1. GdAlF6 (R-3): DFT-r2SCAN E_f -4.1 eV atom⁻¹
2. Mn2Rh4PtAlB2 (P2/m): DFT-r2SCAN atomic volume 13 Å³ per atom
3. CsCoO2 (P212121), transition: Néel: r²SCAN+rVV10 fit to orders, Monte Carlo T_N from exchange constants fitted to spin-configuration energies 666 K [lab value: CsCoO2 (Cmce): Néel temperature = 423.7 K (by muon-spin relaxation)]
4. K2TcI6 (P2_1/c): a study of an altermagnet's splitting in HSE06 (with r²SCAN+rVV10's k-mesh correction) HSE06 mean altermagnetic band splitting 0.011 eV